compound, symmetry, functional, volume [Å³/atom], experiment
Pd2SmGe, Pnma, DFT (r2SCAN), 19, -
In2RuSc2, I4/mmm, DFT (r2SCAN), 21, -
Cu2CeSe3, P2_1/m, r²SCAN+rVV10, 22, -
Sc5Zn2Sb, I4/mcm, DFT (r2SCAN), 21, -
Cs2H6TeO6Cl2, P2_1/c, DFT (r2SCAN), 16, -
La4SbAsSe2, P2/m, r²SCAN+rVV10, 30, -
AgCuSn2S4, Fmm2, DFT (r2SCAN), 23, -
GaBi3O6, P2_1/c, DFT (r2SCAN), 14, -
Cs2LiYbI6, Fm-3m, r²SCAN+rVV10, 41, -
Pd2ScSi, Pnma, DFT (r2SCAN), 16, -
MnCoS3, P-1, DFT (r2SCAN), 16, -
MnZnSi4O10, P4/ncc, r²SCAN+U, 12, -
Nb5Si, Cmmm, DFT (r2SCAN), 17, -
Pt2RaO6, P-31m, DFT (r2SCAN), 16, -
IrCu2Zn8, Immm, DFT (r2SCAN), 14, -
AgPt9Mg2, P4/mmm, DFT (r2SCAN), 15, -
Cu11Mn13O32, C2/m, r²SCAN+U, 10, -
C3H8MnN2O6, Pna2_1, r²SCAN+U+rVV10, 10, "volume = 10.21 Å³/atom (110 K, diffraction)"
Zn3Nb4Y2C3, C2/c, DFT (r2SCAN), 16, -
AuK4OCl, Cmcm, r²SCAN+rVV10, 30, -
CoNa2Te2F, P-3m1, DFT (r2SCAN), 20, -
Ca4SiN4, P-1, DFT (r2SCAN), 14, "Ca4SiN4 (P21/c): volume = 15.05 Å³/atom (293 K, diffraction)"
GaSc, I4_1/amd, DFT (r2SCAN), 20, GaSc (Cmcm): volume = 19.98 Å³/atom (diffraction)
Au8Pt4Y, I4/mmm, DFT (r2SCAN), 18, -
Cr4OF11, P-1, r²SCAN+U, 11, -
Fr3SiSe3, C2/m, r²SCAN+rVV10, 39, -
Na2RbSbCl6, R3, r²SCAN+rVV10, 28, -
C5H8N2O3, P2_1, r²SCAN+rVV10, 8, -
Sn4CuNiCa2, Amm2, DFT (r2SCAN), 23, -
Ga20Ni11U4, C2/m, DFT (r2SCAN), 15, volume = 15.38 Å³/atom (diffraction)
Au2SmSi2, I4/mmm, DFT (r2SCAN), 19, -
Al3PdBa2, P6_3/mmc, DFT (r2SCAN), 26, -